DFT results

Compound, Space group, Case, Theory, Calculated band-gap energy [eV], measured
AuRbI3, C2/m, -, vdW-DF3-opt2, 0.46, "band gap = 1.11 eV (distorted double perovskite, monoclinic, powder absorption spectroscopy)"
Zn2CaN2, P-3m1, at the r²SCAN equilibrium geometry, HSE06 hybrid DFT, 1.89, "band gap = 1.98 eV (trigonal, isostructural to CaMg2N2, ceramic, 10 K, photoluminescence)"
LiBaB9O15, R-3c, -, DFT (PBEsol), 5.72, -
indium(III) telluride, Imm2, -, HSEsol, 0.90, "In2Te3 (sphalerite, F-43m): band gap = 1.04 eV"